Computed values

1. AgIn5 (space group #123): MACE-MPA-0 (machine-learned potential) average volume per atom 25.3 Å^3/atom
2. NbW (space group #65): DFT (LDA) average volume per atom 16.1 Å^3/atom
3. Pb4Zn2Se5Te (space group #164): DFT-r2SCAN D(E) averaged from about 0.4 eV below to about 0.4 eV above EF 0.041 states/eV per atom
4. 3R-TaS2, uniaxially strained by -3% along [0001]: LAK calculated E_gap 0.00 eV
5. ScNbSe4 (space group C2/m): MS-PBEl (remark: doubtful: it includes the strain energy of another functional's geometry) formation enthalpy -0.94 eV per atom
6. Pb4CdS3Se2 (space group R3m): MS-B86bl directionally averaged hole effective mass (harmonic mean) 0.251 m0
7. SnGe2Te3 (space group #8): HSEsol calculated E_gap 0.56 eV
8. Ti3S3SeTe2 (space group #157): rVV10 lowest zone-center optical phonon frequency (negative if imaginary) 94.80 1/cm
9. Au5Sn2 (space group #123): M06-SX calculated E_gap 0.00 eV
10. SrCuBi (space group #109): PET-OMat-S (machine-learned potential) incompressibility 39 GPa
11. RuPtP (space group #216): RPA@r2SCAN formation enthalpy -0.41 eV per atom
12. MgCa3O4 (space group #215): MACE-MPA-0 (machine-learned potential) formation enthalpy -2.84 eV per atom
13. W2TaVC4 (space group #166): MACE-MPA-0 (machine-learned potential) VRH shear modulus G 151.3 GPa, Hill-averaged Young's modulus 399.1 GPa, elastic stiffness coefficient c11 560.1 GPa, elastic stiffness coefficient c12 265.2 GPa, elastic stiffness coefficient c13 286.8 GPa, elastic stiffness coefficient c33 508.6 GPa
14. Sr4Zn (space group #221), lattice fixed to that of Sr4Ag: WC calculated E_gap 0.00 eV
15. C2GeSi7 (space group #160): DFT-r2SCAN average volume per atom 16.2 Å^3/atom
16. half-Heusler TiPtGe, uniaxially strained by -1% along [111]: DFT-PBEsol calculated Eg^dir 1.791 eV
17. MgZn3S3Te (space group #156): PET-OMAD-S+D3(BJ) (machine-learned potential) (remark: without LO-TO splitting) highest Γ-point phonon frequency 400 1/cm
18. MgPb3SnS5 (space group #160), uniaxially strained by -3.6% along [0001]: DFT-HSE06 average volume per atom 24.0 Å^3/atom
19. InNbO3 (space group #99): DFT-HSE06 calculated Eg^dir 2.632 eV
20. LaAuOS (space group Cmme): DFT-PBEsol directionally averaged hole effective mass (harmonic mean) 0.269 m0, VRH shear modulus G 34.08 GPa, Hill-averaged Young's modulus 90.27 GPa, Hill-averaged Poisson ratio 0.325, aggregate compressional wave velocity VP 3.931 km s⁻¹
21. RbAsS2 (space group #9): DFT-PBEsol formation enthalpy -0.64 eV per atom
22. Ag2HgO4 (space group #88): DFT-HSE06 calculated E_gap 1.90 eV
23. WGeSi (space group #123): PET-OMat-S (machine-learned potential) formation enthalpy -0.10 eV per atom
24. PtSbSe (space group Pmn21): PET-MAD-S 1.6 (machine-learned potential) VRH shear modulus G 23.11 GPa, Hill-averaged Young's modulus 64.03 GPa, Hill-averaged Poisson ratio 0.385, aggregate compressional wave velocity VP 3.585 km s⁻¹, S-wave velocity of the polycrystalline material 1.549 km s⁻¹, Debye temperature from elastic constants 183.9 K
25. Ir3PtAl4 (space group #123): MS1 (remark: doubtful: it includes the strain energy of another functional's geometry) formation enthalpy -1.02 eV per atom
26. In2GeTe (space group I-42d), +1.6% biaxial strain in the (001) plane, other dimensions held: PET-MAD-S 1.6 (machine-learned potential) lowest zone-center optical phonon frequency (negative if imaginary) 42.78 1/cm
27. tetradymite-type Sb2SeTe2 (space group #166): PET-OMAD-S+D3(BJ) (machine-learned potential) (remark: without LO-TO splitting) highest Γ-point phonon frequency 176 1/cm [expt.: highest zone-centre phonon 168 cm⁻¹ (rhombohedral tetradymite-type, 300 K, polarised micro-Raman)]
28. SrCaSn2TeS3 (space group #6): vdW-DF2 formation enthalpy -1.35 eV per atom
29. SiS2 (space group #137): r2SCAN+D3(BJ) calculated E_gap 1.92 eV
30. Rb2TaCl3F (space group Immm): DFT-PBEsol lowest zone-center optical phonon frequency (negative if imaginary) 36.41 1/cm
31. h-BN (space group #194): r2SCAN+rVV10 formation enthalpy -1.41 eV per atom [expt.: formation enthalpy -59.97 kcal/mol (hexagonal, 298 K, fluorine combustion calorimetry)]
32. CsAuAlF6 (space group #5): DFT-HSE06 average volume per atom 19.3 Å^3/atom